Simulation summary

We ran GGA-PBE on BiNbTe₂ [P3̄m1] and found that its density of states within about 0.2 eV of the Fermi level is 0.928 states/eV per atom and its mean Fermi velocity is 3.474 10⁵ m/s. We ran rev-vdW-DF2 on Sn₄SSe₃ [Pmm2] (on the lattice of Zn4SSe3) and found that its density of states within about 0.2 eV of the Fermi level is 0.409 states/eV per atom. We ran r²SCAN on AlBNSb [Cm] (-2.25% uniaxial strain along [010], other dimensions held) and found that its density of states within about 0.2 eV of the Fermi level is 0.260 states/eV per atom, its energy relative to the unstrained cell is 6.266 meV/atom and its uniaxial stress, positive in tension is -5.219 GPa. We ran GGA-PBEsol on AgCuPt [P3m1] and found that its density of states within about 0.2 eV of the Fermi level is 0.355 states/eV per atom, its mean Fermi velocity is 8.611 10⁵ m/s, its Drude plasma energy (mean over directions) is 7.012 eV, its Drude plasma energy (in the basal plane) is 7.466 eV, its Drude plasma energy (along c) is 6.001 eV and its resistivity times mean free path, ρλ (mean over directions) is 8.862 10⁻¹⁶ Ω m². We ran GGA-PBEsol on WMo₄As₄P [Cm] (+2.4% biaxial strain in the (001) plane) and found that its density of states within about 0.2 eV of the Fermi level is 0.458 states/eV per atom, its energy relative to the unstrained cell is 22.72 meV/atom and its mean in-plane stress, positive in tension is 9.445 GPa. When Ti4CdAlC2 [P-6m2] (+1.6% biaxial strain in the (10-10) plane, other dimensions held) is calculated with GGA-PBEsol, the density of states within about 0.2 eV of the Fermi level is 0.535 states/eV per atom, the energy relative to the unstrained cell is 6.803 meV/atom and the mean in-plane stress, positive in tension is 4.798 GPa. We ran DFT-LDA on calcite-type ferric borate (spins ferromagnetic) and found that its density of states within about 0.2 eV of the Fermi level is 0.881 states/eV per atom, its spin polarisation near the Fermi level is -45.28 % and its largest spin moment on one atom is 3.559 μB. Measurements on FeBO3 (R-3c) find an ordered moment of 4.7 μB (for Fe, at 77 K). When NbTaRuCo₅ [Pmm2] is calculated with LAK, the density of states within about 0.2 eV of the Fermi level is 0.637 states/eV per atom.